First-principles data

[DFT (r2SCAN)] trigonal SeZn (#156), +3% biaxial strain parallel to (0001), zero out-of-plane strain: calculated band gap Eg = 1.59 eV [measured: unstrained SeZn (sphalerite, F-43m): band gap 2.58 eV (at Γ)]
[DFT (PBEsol)] tetragonal HfO₄Sn (#119): calculated band gap Eg = 3.17 eV
[hybrid DFT (HSE06)] trigonal NV₆ (#162): calculated band gap Eg = 0.00 eV
[hybrid DFT (HSE06)] rhombohedral AgScSeTe (#166), at 0.5 GPa: calculated band gap Eg = 1.74 eV
[DFT (PBEsol)] tetragonal Mg₂N₂Zn (#139): calculated band gap Eg = 0.36 eV
[HISS] rhombohedral Au₂In₃Sn (#160): calculated band gap Eg = 0.00 eV
[r2SCAN+SOC] monoclinic Al₃As₄Ga₂InSb₂ (#8): calculated band gap Eg = 0.41 eV
[DD-RSH-CAM] monoclinic KO₄TaTl₂ (#8), -0.5% (001) biaxial strain: calculated band gap Eg = 4.72 eV
[DFT (PBEsol)] cubic Li₃Sb: calculated band gap Eg = 0.72 eV [measured: band gap 1.25 eV (β)]
[hybrid DFT (HSE06)] YKSe2 (P-3m1), on the lattice of YAgSe2: calculated band gap Eg = 2.58 eV
[HSE06+D3(BJ)] Nb2SSe3 (P3m1): calculated band gap Eg = 0.00 eV
[GLLB-SC] Be2MgHgSe4 (I-4): calculated band gap Eg = 2.75 eV
[r2SCAN+D3(BJ)] trigonal S₆SnTiZr (#156), +2% [112̄0] uniaxial strain: calculated band gap Eg = 0.64 eV
[hybrid DFT (HSE06)] tetragonal FLaSe: calculated band gap Eg = 1.99 eV [measured: band gap 2.2 eV]
[hybrid DFT (HSE06)] Ruddlesden-Popper Ba₂O₄Sn, +0.5% [001] uniaxial strain: calculated band gap Eg = 4.42 eV
[hybrid DFT (HSE06)] tetragonal BiHfTi₂ (#123): calculated band gap Eg = 0.00 eV